Calculated properties

crystal & space group & functional & result & expt. \\
\hline
Li6Cu7 & R-3m & r²SCAN & mass density 4.54 g/cm³; formation energy with respect to competing phases -5 meV/atom; cohesion energy 2.86 eV atom⁻¹; Fermi-level density of states 0.32 per eV per atom & - \\
CsCl-type MnHg & Pm-3m, #221 & r²SCAN & volume per atom 18 Å³/atom & volume = 18.38 Å³/atom (diffraction) \\
orthorhombic Ca2Pd5Ga4 & Fmmm, #69 & r²SCAN & bulk modulus K 96 GPa & - \\
tetragonal Pa4N5Te3 & P4/nmm, #129 & r²SCAN & net magnetic moment μ 0.0 μ_B/atom & - \\